crystal; space group; expt.; method; result
KMg2AlTe4; I-42m; -; HSE06; calculated lowest direct bandgap 2.29 eV
beryllium phosphide Be₃P₂; P4₂/nmc, No. 137; -; r2SCAN+rVV10; calculated lowest direct bandgap 1.08 eV
InSn2Br5; I4/mcm; -; HSE06; calculated lowest direct bandgap 2.89 eV
lithium aluminum chromium oxide Li₄AlCr₃O₈; P2/m, No. 10; -; r2SCAN+U; calculated lowest direct bandgap 3.67 eV
cesium copper gold fluoride Cs₂CuAuF₈; Immm, No. 71; -; HSE06; calculated lowest direct bandgap 3.51 eV
F6 Ge1 Li1 Na1; P312, No. 149; -; PBE0; "calculated lowest direct bandgap 9.76 eV; density ρ 3.26 g cm⁻³; energy above the convex hull of competing phases -4 meV/atom"
Ba2 Br3 Cl3 Sn1; Pnma, No. 62; -; HSEsol; "calculated lowest direct bandgap 4.44 eV; density ρ 4.65 g cm⁻³; energy above the convex hull of competing phases 18 meV/atom"
B1 La1 S3; Pna2₁, No. 33; band gap = 2.9 eV (powder, diffuse reflectance); PBE; calculated lowest direct bandgap 2.20 eV